Computed values

N2NiOPb3 in P4/mmm
functional: PBEsol+DMFT
calculated band-gap energy: 0.00 eV

InSbF6 in R-3, on the lattice of InAsF6
functional: mBEEF
calculated band-gap energy: 3.52 eV

Cd6S2Se3Te in Cm
functional: HSE06
calculated band-gap energy: 1.24 eV

Hg4S3Te3Zn2 in P3m1, at 1.5 gigapascals
functional: B3LYP
calculated band-gap energy: 0.60 eV

Hf-Rh-Ga compound HfRhGa in P-62m
functional: r²SCAN+SOC
calculated band-gap energy: 0.00 eV

C5H9F4Hg2NO2 in P1
functional: HSE06+D3
calculated band-gap energy: 4.03 eV

wurtzite TeZn, -1% uniaxial deformation along [11-20]
functional: GLLB-SC
calculated band-gap energy: 1.86 eV
observed: TeZn (P63mc): band gap = 2.3 eV (nanostructure, micro-photoluminescence of single nanowires at room temperature)

Co2Ni7 in P-31m
functional: LDA
calculated band-gap energy: 0.00 eV

ordered MgAs0.5P3.5 in P1, -1% uniaxial deformation along [001]
functional: B3LYP
calculated band-gap energy: 1.62 eV

Y2Ni3MnGe4 in P-4m2, -0.8% biaxial strain in the (001) plane
functional: r2SCAN
calculated band-gap energy: 0.00 eV

NbInF3 in Pm-3m
functional: TASK
remark: doubtful: a missing or small moment may come from starting with too little spin, or none
calculated band-gap energy: 0.00 eV

GeLi2PbS3Se in Cm, ordering with Cm symmetry, 50% of pairs unlike
functional: optB86b-vdW
calculated band-gap energy: 1.98 eV